Calculated properties

We ran PBE+U on GdNiSn (Pnma) and found that its largest on-site spin moment is 6.920 μB. We ran PBE+U on Cr3Fe4O12Sr (Im-3) and found that its largest on-site spin moment is 4.210 μB. When BiCuMn2Te4 (Cm) (+4.5% (010) biaxial strain) is calculated with PBE, the largest on-site spin moment is 4.162 μB, the energy relative to the unstrained structure is 21.36 meV/atom and the mean biaxial stress (tension positive) is 2.310 GPa. When ilmenite-type MnSnO3 (R-3) is calculated with PBEsol, the largest on-site spin moment is 4.304 μB. When O3Pr2 (P6/mmm) is calculated with LDA, the largest on-site spin moment is 1.860 μB. We ran PBE+U on Fe3Li4NbO8 (C2/m) and found that its largest on-site spin moment is 4.260 μB. We ran PBEsol on CuF4Na2 (P2_1/c) (-0.75% (100) biaxial strain) and found that its largest on-site spin moment is 0.694 μB, its energy relative to the unstrained structure is 0.716 meV/atom and its mean biaxial stress (tension positive) is -0.674 GPa. We ran r²SCAN on Rb2Mn2Ge2O7 (P-31m) and found that its largest on-site spin moment is 4.550 μB. We ran PBE on MnO6Sr2Ti (P4/mmm) (+1.6% (001) biaxial strain) (remark: not the ground state) and found that its largest on-site spin moment is 2.666 μB, its energy relative to the unstrained structure is 5.543 meV/atom and its mean biaxial stress (tension positive) is 4.820 GPa. When rhodochrosite (CMnO3) ((10-10)-layered antiferromagnetic order) is calculated with PBE, the largest on-site spin moment is 4.403 μB and the ΔE vs. FM start is -25.39 meV per Mn atom. Experimentally, CMnO3 (calcite, R-3c) has an ordered moment of 5 μB (for Mn). When murdochite-type MnNi6O8 is calculated with PBE+U, the largest on-site spin moment is 3.120 μB. When Co2GaO6Sb (R3) is calculated with PBE+U, the largest on-site spin moment is 2.700 μB. We ran HSE06 on AsBrMn2 (P3m1) (under an applied pressure of 1 GPa) and found that its largest on-site spin moment is 4.109 μB. When AsCa2O6V (Cmc2_1) is calculated with PBE+U, the largest on-site spin moment is 1.860 μB. We ran PBE+D3(BJ) on PtSSe3V (Pm) and found that its largest on-site spin moment is 1.055 μB. We ran HSE06 on CrO6Sr2Ti (P4/mmm) and found that its largest on-site spin moment is 1.788 μB. We ran PBE+U on Co2La2O7Sr (Cm) and found that its largest on-site spin moment is 2.920 μB. When Ba2CoTl2O6 (Cm) is calculated with PBE+U, the largest on-site spin moment is 2.560 μB. We ran PBE on Mn5O8 (C2/m) (-3.6% strain applied along the [010] axis) and found that its largest on-site spin moment is 4.288 μB. In experiments on unstrained Mn5O8 (C2/m), the ordered moment is 3.8 μB (for Mn, 9 K, neutron powder diffraction). When BaCuF4 (Cmc2_1) is calculated with PBE, the largest on-site spin moment is 0.724 μB. When Fe3GeMnO7 (P6_3) is calculated with PBE+U, the largest on-site spin moment is 3.730 μB. When Co2O7Ru2 (Fd-3m) is calculated with PBE+U, the largest on-site spin moment is 2.680 μB. We ran B3LYP on O3-type CrNaS2 (R-3m) (-3% biaxial strain in (0001), no Poisson relaxation) and found that its largest on-site spin moment is 2.991 μB. In experiments on unstrained CrNaS2 (R-3m), the ordered moment is 2.48 μB (for Cr, powder neutron diffraction). We ran PBE+U on HgNaO4V (Cmcm) and found that its largest on-site spin moment is 0.000 μB.